We ran DFT (r2SCAN) on TaWNb2P4 (space group Fmm2, no. 42) (on the lattice of TaWMo2P4) and found that its mean NN distance is 2.459 Å and its average of the 6 shortest interatomic distances from the Nb site is 2.481 Å. We ran DFT (PBEsol) on Sr2AgCd (space group Amm2, no. 38) (remark: without LO-TO splitting) and found that its ω_max(Γ) is 125 1/cm. When MnFeZn2 (space group Fm-3m) is calculated with DFT (PBEsol) (remark: without LO-TO splitting), the ω_max(Γ) is 268 1/cm. We ran hybrid DFT (HSE06) on BeHg3TeS3 (space group R3m, no. 160) (-1.6% uniaxial strain along [1-100]) and found that its calculated lowest direct bandgap is 1.239 eV, its energy relative to the unstrained structure is 1.045 meV per atom and its uniaxial stress (tension positive) is -0.837 GPa. When Mg4La2AlInO2 (space group I4/mmm) is calculated with HISS (remark: without LO-TO splitting), the ω_max(Γ) is 452 1/cm. When Y3Au3Ag3AlGa2 (space group Imm2, no. 44) is calculated with PET-OMat-S (machine-learned potential), the maximum phonon frequency at Γ (simulation cell) is 208.7 1/cm. We ran optB88-vdW on Hf2SnS6 (space group P-3m1, no. 164) (remark: without LO-TO splitting) and found that its ω_max(Γ) is 348 1/cm. We ran hybrid DFT (HSE06) on CsPbBiI6 (space group P312) and found that its calculated band gap is 3.33 eV. We ran hybrid DFT (HSE06) on WZrTi2N4 (space group Pmm2, no. 25) (remark: doubtful: it includes the strain energy of another functional's geometry) and found that its ΔEf is -1.33 eV atom⁻¹. We ran rVV10 on tellurantimony (Sb2Te3) (+1.6% uniaxial strain along [1-100]) and found that its energy relative to the unstrained structure is 1.263 meV per atom and its uniaxial stress (tension positive) is 0.747 GPa. We ran DFT (r2SCAN) on CsRbHgF6 (space group P3m1) (remark: without LO-TO splitting) and found that its ω_max(Γ) is 450 1/cm. We ran DFT (PBEsol) on Cs2Ga2SeTe3 (space group C2, no. 5) and found that its static dielectric constant κ is 11.6. We ran hybrid DFT (HSE06) on Mn2FeIn (space group P4/mmm, no. 123) (remark: doubtful: this method may have relaxed the cell to another structure than the given one; without LO-TO splitting) and found that its ω_max(Γ) is 215 1/cm. When Sn3TeSe5 (space group P3m1, no. 156) is calculated with HSE06+D3(BJ), the mean atomic volume is 25.5 Å3/atom. We ran mBEEF on K4Rb2Au4BrCl (space group I-4m2, no. 119) and found that its electron effective mass is 0.40 m_e. When 10H-SiC (space group P3m1, no. 156) (+0.5% biaxial strain in the (10-10) plane) is calculated with DFT (PBEsol) (remark: without LO-TO splitting), the ω_max(Γ) is 932 1/cm. Experimentally, unstrained SiC (3-layer polytype, F-43m) has a highest zone-centre phonon of 795 cm⁻¹ (Raman).